According to r²SCAN, cubic diamond (carbon) has an average volume per atom of 5.6 A^3/atom. Measurements on it find a volume of 5.67 Å³/atom (diffraction).